Computed values

## CsRbMgPb [P4/nmm]
r2SCAN meta-GGA results
magnetic moment: 0.00 μB per atom

## Ba<sub>3</sub>Al<sub>4</sub>Ge<sub>4</sub> [P-6m2]
r2SCAN meta-GGA results
density: 4.01 g/cm³
energy above competing phases: 156 meV/atom
cohesive energy: 3.66 eV/atom
states at Fermi level: 0.43 per eV per atom

## Th2Fe2Si2C [C2/m]
r2SCAN meta-GGA results
theoretical band gap: 0.00 eV

## Li5AuO4 [Fddd]
r2SCAN meta-GGA results
formation energy: -1.66 eV per atom

## ReP2O7 [R-3]
r²SCANh results
largest atomic moment: 1.51 μB
magnetisation: 0.00 T
lead of parallel spins over the best other order: -3 meV per magnetic atom

## Ba<sub>5</sub>PtGa<sub>5</sub> [P-6m2]
r2SCAN meta-GGA results
largest atomic moment: 0.07 μB
magnetisation: 0.03 T
size of the spin polarisation at Fermi level: 24 %

## LiV<sub>2</sub>O<sub>4</sub> [Imma]
r²SCAN+U results
volume: 10.2 Å³ per atom
measured: LiV2O4 (Fd-3m): volume 10.00 Å³/atom (295 K, diffraction)

## Re<sub>2</sub>Co<sub>2</sub>BeSi [Cmcm]
r2SCAN meta-GGA results
volume: 11.0 Å³ per atom

## CaAl2P2 [P63/mmc]
HSE06 hybrid DFT results
theoretical least direct gap: 2.46 eV

## ScClF2 [P4/mmm]
r2SCAN meta-GGA results
magnetic moment: 0.00 μB per atom

## ferric chloride [R-3]
PBE+U results
magnetic moment: 0.00 μB per atom

## Na2Li3B5O10 [P21/c], gap: HSE06, wavelength: 589, thickness: 500
r²SCAN with independent particles and HSE06's gap, at long wavelengths results
long-wave refractive index by independent particles: 1.56
long-wave birefringence by independent particles: 0.107

## AgZnF<sub>5</sub> [C2/c]
r2SCAN meta-GGA results
volume: 13.7 Å³ per atom

## Pd2GaSb [Pmn21]
the RPA on formation and cohesion (on PBEsol's orbitals) results
formation energy by the RPA: -0.56 eV per atom
cohesive energy by the RPA: 3.66 eV per atom

## LiFeS<sub>2</sub> [I-42d]
r2SCAN meta-GGA results
theoretical least direct gap: 1.56 eV

## LaPt2Be2 [I4/mmm]
r2SCAN meta-GGA results
theoretical band gap: 0.00 eV

## LuHfHO<sub>3</sub> [P2<sub>1</sub>]
HSE06 hybrid DFT results
theoretical band gap: 5.17 eV

## Zr6Fe14Co8Zn [Fm-3m]
r2SCAN meta-GGA results
magnetic moment: 1.52 μB per atom

## LiBa<sub>2</sub>NpO<sub>6</sub> [Fm-3m]
r2SCAN meta-GGA results
electronic permittivity by r2SCAN: 4.10

## Sr3Cr10O16 [Cmm2]
r²SCAN+U results
theoretical band gap: 0.00 eV

## La4Y8Pd2In3 [I4/mmm]
r2SCAN meta-GGA results
density: 5.94 g/cm³
energy above competing phases: 45 meV/atom
cohesive energy: 4.22 eV/atom
states at Fermi level: 0.70 per eV per atom

## rubidium chlorate [R3m]
HSE06 hybrid DFT results
theoretical least direct gap: 7.16 eV
density: 2.99 g/cm³
energy above competing phases: 150 meV/atom
measured: density 3.19 g/cm³ (hexagonal)

## C7H2NBr3 [P21/m]
r²SCAN+rVV10 results
magnetic moment: 0.00 μB per atom

## BeMnO<sub>3</sub> [R-3c]
r²SCAN+U results
largest atomic moment: 2.55 μB
magnetisation: 0.00 T
lead of parallel spins over the best other order: -29 meV per magnetic atom